Calculated properties

- Mg5Zn3 (space group P63/mcm), Ni substituting for Zn, 1 in 12: r2SCAN lattice constant a 7.907 Å, lattice constant c 5.575 Å, mean distance from the doped site to its 11 nearest neighbours 2.821 Å, change in volume per atom -1.361 %
- D022 vanadium trialuminide, Cd-for-vanadium substitution, 1 in 9: r2SCAN lattice constant a 3.796 Å, lattice constant c 8.213 Å, mean distance from the doped site to its 12 nearest neighbours 2.834 Å, change in volume per atom 2.432 %
- HfZr5In6 (space group Immm), Sc substituting for Zr (site 3 of 3), 1 in 15: r2SCAN lattice constant a 4.437 Å, lattice constant b 8.877 Å, lattice constant c 13.31 Å, mean distance from the doped site to its 12 nearest neighbours 3.140 Å, change in volume per atom 0.032 %
- molybdenum mononitride (space group #194), Gd-for-Mo substitution (site 1 of 2), 1 in 16: PBEsol lattice constant a 2.854 Å, lattice constant c 11.38 Å, mean distance from the doped site to its 6 nearest neighbours 2.312 Å, change in volume per atom 2.272 %
- Pt2Cu4Al9 (space group #146), Pb-for-Pt substitution (site 2 of 2), 1 in 4: r2SCAN lattice constant a 7.251 Å, lattice constant c 15.54 Å, mean distance from the doped site to its 11 nearest neighbours 2.947 Å, change in volume per atom 4.045 %
- MnCo3 (space group #187): PBEsol (remark: doubtful) lattice constant a 2.449 Å, lattice constant c 7.821 Å, density 9.470 g/cm³, mean distance to the nearest neighbour 2.403 Å, shortest distance between two atoms 2.393 Å
- Hf4CN (space group #65), Ta-for-Hf substitution (next to 2 C and 1 N), 1 in 16: r2SCAN lattice constant a 7.564 Å, lattice constant b 7.533 Å, lattice constant c 3.278 Å, mean distance from the doped site to its 3 nearest neighbours 2.199 Å, change in volume per atom -0.977 %
- tungstia (space group #113): r2SCAN lattice constant a 7.562 Å, lattice constant c 3.902 Å
- Ta2Co6B (space group #225): PBEsol lattice constant a 7.329 Å, density 12.25 g/cm³, mean distance to the nearest neighbour 2.060 Å, shortest distance between two atoms 1.908 Å
- uranium difluoride dioxide, S-for-F substitution in a sheet, 1 in 14: PBEsol lattice constant a 4.217 Å, height between the outermost atoms 3.834 Å, mean distance from the doped site to its 6 nearest neighbours 2.730 Å, change in area per atom 1.267 %
- Cd3Hg2Se5 (space group #160): r2SCAN lattice constant a 4.355 Å, lattice constant c 53.20 Å
- In4AlP2Sb3 (space group Imm2): HSE06 lattice constant a 4.380 Å, lattice constant b 4.407 Å, lattice constant c 30.89 Å, density 5.088 g/cm³, mean distance to the nearest neighbour 2.658 Å, shortest distance between two atoms 2.487 Å
- K5PdO2Br (space group P4/mmm): r2SCAN lattice constant a 5.247 Å, lattice constant c 9.145 Å
- LaPd4Se2 (space group #136), Ba-for-La substitution, 1 in 4: r2SCAN lattice constant a 7.886 Å, lattice constant c 4.176 Å, mean distance from the doped site to its 18 nearest neighbours 3.432 Å, change in volume per atom 1.417 %
- Nb2S9 (space group #2), Te-for-S substitution (site 5 of 9), 5.56% Te: r2SCAN+D3(BJ) lattice constant a 7.891 Å, lattice constant b 8.128 Å, lattice constant c 8.115 Å, mean distance from the doped site to its nearest neighbour 2.664 Å, change in volume per atom 4.463 %
- ZrSi2-type hafnium disilicide, Pb-for-Si substitution (next to 4 Hf and 4 Si), 25% Pb: r2SCAN lattice constant a 3.847 Å, lattice constant b 14.98 Å, lattice constant c 3.817 Å, mean distance from the doped site to its 8 nearest neighbours 2.852 Å, change in volume per atom 13.26 %
- UNi4In (space group #216), Pb-for-In substitution, 1 in 4: PBEsol lattice constant a 6.946 Å, mean distance from the doped site to its 16 nearest neighbours 2.937 Å, change in volume per atom 1.039 %
- NiAs-type PtSn (space group #194), In-for-Sn substitution, 1 in 16: r2SCAN lattice constant a 4.138 Å, lattice constant c 5.485 Å, mean distance from the doped site to its 6 nearest neighbours 2.783 Å, change in volume per atom 0.012 %
- YScAsSe (space group R3m): r2SCAN lattice constant a 3.916 Å, lattice constant c 20.50 Å
- Au4Ag (space group #12), Cd-for-Au substitution, 1 in 24: r2SCAN lattice constant a 9.100 Å, lattice constant b 4.167 Å, lattice constant c 6.442 Å, mean distance from the doped site to its 12 nearest neighbours 2.923 Å, change in volume per atom 0.389 %
- LuPdAs (space group #157): PBEsol lattice constant a 6.907 Å, lattice constant c 3.887 Å
- calcium wolframate (space group #141), Ta-for-W substitution, 1 in 6: HSE06 lattice constant a 7.403 Å, lattice constant c 6.712 Å, mean distance from the doped site to its 4 nearest neighbours 1.842 Å, change in volume per atom 0.877 %
- post-perovskite magnesium metagermanate (space group #63), Sr-for-Mg substitution, 1 in 6: HSE06 lattice constant a 2.856 Å, lattice constant b 9.559 Å, lattice constant c 7.006 Å, mean distance from the doped site to its 8 nearest neighbours 2.394 Å, change in volume per atom 5.472 %
- TaMo5 (space group C2/m): r2SCAN lattice constant a 7.769 Å, lattice constant b 4.487 Å, lattice constant c 5.496 Å, density 11.45 g/cm³, mean distance to the nearest neighbour 2.739 Å, mean distance from Ta to its 8 nearest neighbours 2.753 Å
- Sc3Cu3SiGe2 (space group #157), Au-for-Cu substitution, 1 in 9: r2SCAN lattice constant a 6.519 Å, lattice constant c 3.936 Å, mean distance from the doped site to its 12 nearest neighbours 2.851 Å, change in volume per atom 1.438 %
- magnesium dicarbide (space group #136), As-for-Mg substitution, 1 in 16: HSE06 lattice constant a 3.953 Å, lattice constant c 4.938 Å, change in volume per atom 1.060 %
- Cs2PdS2 (space group Cmc21): HSE06 lattice constant a 3.711 Å, lattice constant b 12.71 Å, lattice constant c 12.85 Å
- In6Ga (space group #12), Mg-for-In substitution (next to 2 Ga and 10 In), 1 in 24: PBEsol lattice constant a 9.858 Å, lattice constant b 4.822 Å, lattice constant c 7.204 Å, mean distance from the doped site to its 12 nearest neighbours 3.224 Å, change in volume per atom -0.913 %
- Pd3Au4Bi (space group #139): r2SCAN lattice constant a 4.104 Å, lattice constant c 16.84 Å
- r-TiAl2: r2SCAN lattice constant a 3.949 Å, lattice constant c 24.17 Å; vs experimental value: a = 3.971, c = 24.313 Å (powder, X-ray diffraction)
- zinc metasilicate (space group #72), As-for-Zn substitution, 1 in 8: PBEsol lattice constant a 9.431 Å, lattice constant b 10.52 Å, lattice constant c 5.430 Å, mean distance from the doped site to its 4 nearest neighbours 2.159 Å, change in volume per atom -4.066 %
- Hf2Zr3NbN6 (space group #99): r2SCAN lattice constant a 3.204 Å, lattice constant c 13.63 Å